MgZnTe₂ (magnesium zinc telluride) (No. 26) by PET-MAD-S 1.6 (machine-learned potential) => V/N 31 Å^3/atom
SrVAsO₆ (No. 149) by RPA@r2SCAN => enthalpy of formation -2.3 eV atom⁻¹
LiScC (F-43m), +2% uniaxial strain along [111] by GGA-PBEsol (remark: doubtful) => static dielectric constant 19
KNaCdS₂ (potassium sodium cadmium sulfide) (No. 119) by r2SCAN+D3(BJ) => enthalpy of formation -1.2 eV atom⁻¹
SrCr₂C₂ (strontium chromium carbide) (No. 139), (001) plane strained biaxially by +0.5% by HSE => theoretical band gap 0.0 eV
LaY₂AlN (lanthanum yttrium aluminum nitride) (No. 123) by GGA-PBEsol => average DOS within approximately ±0.4 eV of the Fermi level 0.462 states/eV per atom, G_H 57.97 GPa, Young's modulus (Voigt–Reuss–Hill average) 141.8 GPa, highest phonon frequency at q = 0 for the cell used in the calculation 391.7 cm⁻¹, ν_H 0.223, polycrystalline longitudinal elastic wave velocity v_l 5.566 km s⁻¹
Ga₃PAsSb (No. 8) by r²SCAN => mean Ga-site bond distance (CN = 4) 2.492 angstrom
In₂GaAsSb₂ (No. 115), under 6 GPa by PET-MAD-S 1.6 (machine-learned potential) => V/N 28 Å^3/atom
hexagonal InFeO3 (P63/mmc), at 9 GPa by GGA-PBEsol (remark: not the ground state) => magnetic moment per atom 0.5 Bohr magnetons per atom
Zn₂ZrO₄ (zinc zirconium oxide) (No. 55) by LDA (remark: doubtful: it includes the strain energy of another functional's geometry) => enthalpy of formation -2.5 eV atom⁻¹
TaNbMo₈ intermetallic (No. 65), (001) plane strained biaxially by -1% by r²SCAN => average DOS within approximately ±0.2 eV of the Fermi level 0.439 states/eV per atom, energy relative to the unstrained structure 4.164 meV per atom, mean in-plane stress (negative in compression) -4.205 GPa
SrCa3Te2S2 (Cmmm) by PET-MAD-S 1.6 (machine-learned potential) => enthalpy of formation -2.1 eV atom⁻¹
LaAgZnSb₂ (lanthanum silver zinc antimonide) (No. 156) by GGA-PBEsol => V/N 26 Å^3/atom
Cu₃ZnO₄ (copper zinc oxide) (No. 215) by GGA-PBEsol => theoretical band gap 0.0 eV
MgSc2GeO6 (P-3m1), -0.8% biaxial strain in the (0001) plane by HSE => theoretical minimum direct band gap 1.030 eV
Rb₂K₃AgO₂Te (No. 25) by SevenNet-0 (machine-learned potential) => V/N 32 Å^3/atom
Ag₂Au₂SnPbO₄ (No. 5), (001) plane strained biaxially by -0.5% by r²SCAN => longest O bond length in the first coordination shell 2.327 angstrom
In2Al2NP3 (Amm2), -1.5% biaxial strain in the (001) plane by mBJ (remark: doubtful: so small a gap may close between the k-points) => theoretical band gap 0.0 eV
FeCoB (Ima2) by GGA-PBEsol => bulk modulus B 278 GPa
Cu3Au-type PtNi₃ by PET-OMat-S (machine-learned potential) => V/N 12 Å^3/atom
InAlPSb (No. 17) by LDA (remark: without LO-TO splitting) => ω_max(Γ) 377 cm⁻¹
Pb2SrS3 (P-3m1), on the lattice of Ba2SrS3 by r²SCAN => average nearest-neighbor distance 3.143 angstrom, mean Pb-site bond distance (CN = 6) 3.150 angstrom
LaCu₅F₈ (lanthanum copper fluoride) (No. 119) by GGA-PBEsol (remark: doubtful: two programs disagree under PBEsol) => V/N 15 Å^3/atom
antiperovskite Ti₃InN by r²SCAN => cell parameter a 4.182 angstrom, density 6.186 g/cm3, average nearest-neighbor distance 2.264 angstrom, mean In–neighbor distance (12 nearest neighbors) 2.957 angstrom [lab value: a = 4.19 Å (powder), density = 6.15 g/cm³ (cubic, X-ray density)]